First-principles data

Crystal  Space group  Case  Functional  Remark  Result  experimental value
InGaS2  R3m  +0.5% uniaxial strain along [0001]  r2SCAN+D3(BJ)  -  lattice constant a 3.718 Å; lattice constant c 48.05 Å; density 4.307 g/cm³; mean distance to the nearest neighbour 2.428 Å; shortest distance from Ga to its first shell of neighbours 2.369 Å; longest distance from Ga to its first shell of neighbours 2.441 Å  -
Sr2LuBiO6  Fm-3m  -  BLYP+D3  -  formation energy -2.59 eV per atom  -
MgO  Pm-3n  -  HSE06  -  calculated band gap 4.47 eV  MgO (rock salt, Fm-3m): band gap = 7.83 eV
selenium  P3121  applied [11-20]–[0001] shear of +0.75%  r2SCAN+D3(BJ)  without LO-TO splitting  highest zone-center phonon frequency 234 cm⁻¹  unstrained Se (trigonal, P3121): highest zone-centre phonon = 237 cm⁻¹ (A1 mode, Raman scattering)
MgMnCo2  P4/mmm  (001)-plane biaxial strain: -2.25%  TM  -  volume 11.9 Å³ per atom  -
LaNiBi  F-43m  applied [001]–[110] shear of +1.2%  HISS+SOC  -  lowest optical phonon at the zone centre (negative if imaginary) 109.2 cm⁻¹  -
SrCuIn2Ge  I4mm  cell parameters taken from SrAuIn2Ge  r2SCAN  -  density of states within about 0.2 eV of the Fermi level 0.219 states/eV per atom; Drude plasma energy (mean over directions) 4.182 eV; Drude plasma energy (in the basal plane) 4.820 eV; Drude plasma energy (along c) 2.452 eV; resistivity times mean free path, ρλ (mean over directions) 26.29 10⁻¹⁶ Ω m²; resistivity times mean free path, ρλ (in the basal plane) 20.12 10⁻¹⁶ Ω m²  -
Gd3ZrO  P-4m2  -3% uniaxial strain along [001]  LDA+U  -  calculated band gap 0.00 eV  -
ordered AgGaS0.5Se1.5  C2  (001)-plane biaxial strain: +0.8%  SevenNet-0 (machine-learned potential)  -  volume 25.0 Å³ per atom  -
Cu2ZnSnS2Te2  Fmm2  P = 8 GPa  r2SCAN  -  lowest optical phonon at the zone centre (negative if imaginary) 35.07 cm⁻¹  -
magnesium boron nitride  P63/m  -  r2SCAN  -  lowest optical phonon at the zone centre (negative if imaginary) 234.5 cm⁻¹; mean electronic relative permittivity 4.761; long-wavelength refractive index (mean over directions) 2.182; birefringence (extraordinary less ordinary index) -0.241  -
Sm2ZnGa  P4/mmm  -  HSE06  -  density of states within about 0.2 eV of the Fermi level 0.817 states/eV per atom; spin polarisation near the Fermi level 46.48 %; largest spin moment on one atom 5.333 μB  -